First-principles data

Pd4Li3 [I4/mmm, #139], spin-orbit: if heavy by r2SCAN => resistivity at 300 K of a square wire 8 nm wide in r2SCAN, with any correction for spin-orbit coupling 11.3 μΩ cm
MnNaCl4 [C2/c, #15] by r2SCAN+rVV10 (remark: without scattering by spins) => lattice thermal conductivity along a at 300 K by the Boltzmann equation in r2SCAN 1.10 W/(m K), lattice thermal conductivity along b at 300 K by the Boltzmann equation in r2SCAN 1.76 W/(m K), lattice thermal conductivity along c at 300 K by the Boltzmann equation in r2SCAN 0.52 W/(m K), mean lattice thermal conductivity with one isotope of each element at 300 K by the Boltzmann equation in r2SCAN 1.31 W/(m K), lattice thermal conductivity in r2SCAN with dispersion forces at 300 K in the best direction 1.8 W/(m K)
BiTe [P-3m1] by PBEsol => density 8.31 g/cm³, energy above competing phases 3 meV/atom, states at Fermi level 0.02 per eV per atom [measured: density 8.23 g/cm³ (tsumoite)]
PdHf2 [I4/mcm, #140] by r2SCAN => shear modulus 13 GPa, Young's modulus 38 GPa
Zr4C3O [Cmmm, #65] by r2SCAN => volume 12.8 Å³/atom
mackinawite (FeS) [P4/nmm], no spin by r2SCAN => volume 16.6 Å³/atom [measured: FeS (P4/nmm): volume 17.03 Å³/atom (298 K, diffraction)]
VMn2O5 [C2/c, #15] by r2SCAN+U => free path beyond which half of the heat is carried at 300 K by the Boltzmann equation in r2SCAN+U 7.9 nm, share of the heat-carrying phonons' scattering that is by four-phonon collisions at 300 K by the Boltzmann equation in r2SCAN+U 13.0 %
Pd6Si [Cmcm, #63] by r2SCAN => magnetic moment 0.00 μB/atom
Cd2AgBS4 [Pmn21, #31] by r2SCAN => volume 20.6 Å³/atom
PbFCl-type zirconium oxysulfide by r2SCAN+rVV10 => shear modulus 96 GPa, Young's modulus 246 GPa
SrRh4Si3 [P21/m] by r2SCAN => spin polarisation of the current, negative for the minority spin 0.00 %, lowest plasma frequency of any direction 1.83 eV, highest plasma frequency of any direction 3.48 eV, resistivity times mean free path 23.7 10⁻¹⁶ Ω m², resistivity times mean free path, along the best axis 17.4 10⁻¹⁶ Ω m², resistivity times mean free path, along the worst axis 59.4 10⁻¹⁶ Ω m²
Al2Ni6Gd3(111) surface [Im-3m, #229] by r2SCAN => surface energy 1.63 J/m2
SnK2As2S6 [P-3, #147] by r2SCAN+rVV10 => theoretical band gap 1.42 eV [measured: band gap 1.89 eV (powder, diffuse reflectance)]
tin ditelluride (SnTe2) [P-3m1, #164] by r2SCAN => shear modulus 11 GPa, Young's modulus 27 GPa
AlZnON [Pna21, #33] by DD-RSH-CAM with spin-orbit coupling => theoretical excess of the least direct gap over the band gap by DD-RSH-CAM 0.04 eV
Sn2Al2SrLi2 [R-3m, #166] by r2SCAN => highest vibration at Γ, without the longitudinal shift 348 cm⁻¹, lowest optical vibration 79 cm⁻¹, frequency of Sr in step with its own copies 92.2 cm⁻¹